First-principles data

r2SCAN+DMFT at 600 K, paramagnetic gives Ni5Ba6O15 (R32, no. 155) a largest instantaneous local moment along one axis by DMFT of 1.92 μB, a paramagnet's largest lasting local moment along one axis by DMFT of 1.88 μB and a gap of the paramagnet by DMFT of 1.69 eV.

PBEsol+DMFT at 600 K, paramagnetic predicts that Y2Ru2O7 (Fd-3m) has a largest instantaneous local moment along one axis by DMFT of 2.07 μB, a paramagnet's largest lasting local moment along one axis by DMFT of 1.65 μB and a gap of the paramagnet by DMFT of 0.0 eV.

r2SCAN+DMFT at 600 K, paramagnetic gives low-temperature trivanadium pentoxide a largest instantaneous local moment along one axis by DMFT of 2.16 μB and a paramagnet's largest lasting local moment along one axis by DMFT of 1.93 μB.

PBEsol+DMFT at 600 K, paramagnetic predicts that AlNi3O6 (P-3m1, no. 164) has a largest instantaneous local moment along one axis by DMFT of 1.89 μB, a paramagnet's largest lasting local moment along one axis by DMFT of 1.85 μB and a gap of the paramagnet by DMFT of 0.0 eV.

r2SCAN+DMFT at 600 K with a fixed double counting, paramagnetic predicts that MnCu2SiTe4 (I-42m, no. 121) has a largest instantaneous local moment along one axis by DMFT of 4.54 μB and a paramagnet's largest lasting local moment along one axis by DMFT of 4.49 μB.

r2SCAN+DMFT at 600 K, paramagnetic predicts that PbAgF6 (P-1, no. 2) has a largest instantaneous local moment along one axis by DMFT of 0.95 μB, a paramagnet's largest lasting local moment along one axis by DMFT of 0.89 μB and a gap of the paramagnet by DMFT of 3.4 eV.

PBEsol+DMFT at 600 K, paramagnetic gives AlFeO3 (R-3, no. 148) a largest instantaneous local moment along one axis by DMFT of 4.76 μB, a paramagnet's largest lasting local moment along one axis by DMFT of 4.73 μB and a gap of the paramagnet by DMFT of 4.55 eV.

PBEsol+DMFT at 600 K, paramagnetic gives barium monoferrite (BaFe2O4) (Cmc21, no. 36) a largest instantaneous local moment along one axis by DMFT of 4.67 μB, a paramagnet's largest lasting local moment along one axis by DMFT of 4.64 μB and a gap of the paramagnet by DMFT of 4.05 eV.

r2SCAN+DMFT at 600 K, paramagnetic gives BaMgCrF7 (P21/c) a largest instantaneous local moment along one axis by DMFT of 3.01 μB, a paramagnet's largest lasting local moment along one axis by DMFT of 2.93 μB and a gap of the paramagnet by DMFT of 4.94 eV.

PBEsol+DMFT at 600 K, paramagnetic predicts that RuMg2O4 (P4122, no. 91) has a largest instantaneous local moment along one axis by DMFT of 2.03 μB, a paramagnet's largest lasting local moment along one axis by DMFT of 1.59 μB and a gap of the paramagnet by DMFT of 0.0 eV.

r2SCAN+DMFT at 600 K, paramagnetic gives VMg4O5 (I4/m, no. 87) a largest instantaneous local moment along one axis by DMFT of 2.99 μB, a paramagnet's largest lasting local moment along one axis by DMFT of 2.92 μB and a gap of the paramagnet by DMFT of 3.91 eV.

r2SCAN+DMFT at 600 K, paramagnetic gives V4CaO9 (P4/n, no. 85) a largest instantaneous local moment along one axis by DMFT of 1.58 μB, a paramagnet's largest lasting local moment along one axis by DMFT of 1.01 μB and a gap of the paramagnet by DMFT of 1.6 eV.

PBEsol+DMFT at 600 K, paramagnetic gives Ruddlesden-Popper MnSr2O4 a largest instantaneous local moment along one axis by DMFT of 3.15 μB, a paramagnet's largest lasting local moment along one axis by DMFT of 2.94 μB and a paramagnet's gap by DMFT of 1.4 eV.

r2SCAN+DMFT at 600 K, paramagnetic gives NaGdTi2O6 (Pmn21) a largest instantaneous local moment along one axis by DMFT of 1.14 μB and a paramagnet's largest lasting local moment along one axis by DMFT of 0.00 μB.

PBEsol+DMFT at 600 K, paramagnetic gives V4BaO9 (P2/c, no. 13) a largest instantaneous local moment along one axis by DMFT of 1.61 μB, a paramagnet's largest lasting local moment along one axis by DMFT of 0.97 μB and a gap of the paramagnet by DMFT of 0.0 eV.

r2SCAN+DMFT at 600 K, paramagnetic gives RuZnO4 (P2/c, no. 13) a largest instantaneous local moment along one axis by DMFT of 1.80 μB, a paramagnet's largest lasting local moment along one axis by DMFT of 0.72 μB and a paramagnet's gap by DMFT of 0.0 eV.

r2SCAN+DMFT at 600 K, paramagnetic predicts that V3SrO8 (C2/m, no. 12) has a largest instantaneous local moment along one axis by DMFT of 1.52 μB and a paramagnet's largest lasting local moment along one axis by DMFT of 0.97 μB.

r2SCAN+DMFT at 600 K, paramagnetic gives murdochite-type MnNi6O8 (Fm-3m, no. 225) a largest instantaneous local moment along one axis by DMFT of 3.08 μB, a paramagnet's largest lasting local moment along one axis by DMFT of 2.90 μB and a gap of the paramagnet by DMFT of 3.33 eV.

PBEsol+DMFT at 600 K, paramagnetic gives Sr2CoSi2O7 (C2/c) a largest instantaneous local moment along one axis by DMFT of 2.89 μB, a paramagnet's largest lasting local moment along one axis by DMFT of 2.90 μB and a gap of the paramagnet by DMFT of 4.63 eV.

PBEsol+DMFT at 600 K, paramagnetic predicts that Na2Mn3O7 (P-1) has a largest instantaneous local moment along one axis by DMFT of 3.14 μB, a paramagnet's largest lasting local moment along one axis by DMFT of 2.94 μB and a gap of the paramagnet by DMFT of 1.88 eV.

PBEsol+DMFT at 600 K, paramagnetic gives Fe4P3O12 (Cc, no. 9) a largest instantaneous local moment along one axis by DMFT of 4.85 μB and a paramagnet's largest lasting local moment along one axis by DMFT of 4.83 μB.

r2SCAN+DMFT at 600 K, paramagnetic predicts that Mg2Sc3CrS8 (R-3m) has a largest instantaneous local moment along one axis by DMFT of 3.29 μB, a paramagnet's largest lasting local moment along one axis by DMFT of 3.09 μB and a gap of the paramagnet by DMFT of 1.97 eV.

r2SCAN+DMFT at 600 K, paramagnetic gives Ca2VO3 (P-3m1) a largest instantaneous local moment along one axis by DMFT of 2.99 μB, a paramagnet's largest lasting local moment along one axis by DMFT of 2.91 μB and a gap of the paramagnet by DMFT of 3.4 eV.

PBEsol+DMFT at 600 K, paramagnetic predicts that SmMn7O12 (Im-3) (remark: 4f moments left out; 4f levels left out) has a largest instantaneous local moment along one axis by DMFT of 4.04 μB, a paramagnet's largest lasting local moment along one axis by DMFT of 3.96 μB and a paramagnet's gap by DMFT of 0.0 eV.

r2SCAN+DMFT at 600 K, paramagnetic predicts that double perovskite strontium nickel tungstate (I4/m, no. 87) has a largest instantaneous local moment along one axis by DMFT of 1.90 μB, a paramagnet's largest lasting local moment along one axis by DMFT of 1.86 μB and a gap of the paramagnet by DMFT of 3.4 eV. In experiments on it, the optical gap is 3.17 eV (from a Tauc plot for direct transitions, at room temperature, by diffuse reflectance, on a powder).

r2SCAN+DMFT at 600 K, paramagnetic gives CaCu3Ti4O12 (Im-3) a largest instantaneous local moment along one axis by DMFT of 0.92 μB and a paramagnet's largest lasting local moment along one axis by DMFT of 0.81 μB.

PBEsol+DMFT at 600 K, paramagnetic gives BaMnGaF7 (C2/c) a largest instantaneous local moment along one axis by DMFT of 4.94 μB, a paramagnet's largest lasting local moment along one axis by DMFT of 4.93 μB and a gap of the paramagnet by DMFT of 6.42 eV.

PBEsol+DMFT at 600 K, paramagnetic gives V2LiO5 (Pmn21, no. 31) a largest instantaneous local moment along one axis by DMFT of 1.62 μB, a paramagnet's largest lasting local moment along one axis by DMFT of 0.96 μB and a gap of the paramagnet by DMFT of 0.79 eV.

PBEsol+DMFT at 600 K, paramagnetic gives MnSnP2O8 (P21/m, no. 11) a largest instantaneous local moment along one axis by DMFT of 4.88 μB, a paramagnet's largest lasting local moment along one axis by DMFT of 4.86 μB and a gap of the paramagnet by DMFT of 2.76 eV.

PBEsol+DMFT at 600 K, paramagnetic predicts that Cr2Ba2CsF11 (I4/mmm, no. 139) has a largest instantaneous local moment along one axis by DMFT of 3.01 μB and a paramagnet's largest lasting local moment along one axis by DMFT of 2.92 μB.

PBEsol+DMFT at 600 K, paramagnetic gives zinc metavanadate (ZnV2O6) (Pbcn, no. 60) a largest instantaneous local moment along one axis by DMFT of 1.46 μB, a paramagnet's largest lasting local moment along one axis by DMFT of 0.00 μB and a gap of the paramagnet by DMFT of 2.46 eV. In experiments on ZnV2O6 (C2/m), the band gap is 2.09 eV (powder, diffuse reflectance).

PBEsol+DMFT at 600 K, paramagnetic predicts that Cu5Na2Si4O14 (P-1, no. 2) has a largest instantaneous local moment along one axis by DMFT of 0.95 μB and a paramagnet's largest lasting local moment along one axis by DMFT of 0.88 μB.